Computed values

Formula; Space group; experiment; Functional; Shear modulus [GPa]; Tensile modulus [GPa]
Sc3C4; P4/mnc; -; r²SCAN; 91; 226
B2 CoFe; -; -; r²SCAN; 118; 297
InN3Sc4; #194; -; r²SCAN; 105; 253
α-ThSi2-type LaSi2; I41/amd; -; r²SCAN; 42; 107
C4Nb3Zr; #65; -; r²SCAN; 206; 500
Si2Te; #2; -; r2SCAN+D4; 22; 53
LaBi7Zn16V8O48; P1; -; r²SCAN; 34; 90
Tl2Te3; C2/c; -; r2SCAN+rVV10; 11; 28
O14Pb5Ti5; #1; -; GGA-PBEsol; 44; 113
olivine-type GeNaO4Tb; -; -; r²SCAN; 47; 122
O2Sn; #164; O2Sn (P42/mnm): shear modulus = 101.8 GPa (single crystal, average of measured elastic constants), Young's modulus = 230 GPa (typical, dense ceramic); r²SCAN; 34; 84
SrAu5; P6/mmm; -; r²SCAN; 26; 71
Sn3Sr; #166; -; GGA-PBEsol; 20; 51
PdTi3Zn2; #47; -; r²SCAN; 57; 149
CuF6Pa; #148; -; r2SCAN+rVV10; 10; 27
I-Cu2Se4W; -; -; r2SCAN+rVV10; 19; 48
Ti16Si31As; C2; -; r²SCAN; 123; 288
AsCeNRu; #129; -; r²SCAN; 50; 128
O6Ti2W; #14; -; r²SCAN; 115; 296
AlCuNi; #156; -; r²SCAN; 49; 134
YInTe2; R-3m; -; r²SCAN; 21; 51
CoGeSm; #62; -; r²SCAN; 51; 122
Ba2Ge3Mg6; #189; -; r²SCAN; 31; 75
LiO48Sr7W16; #1; -; r2SCAN+U; 37; 96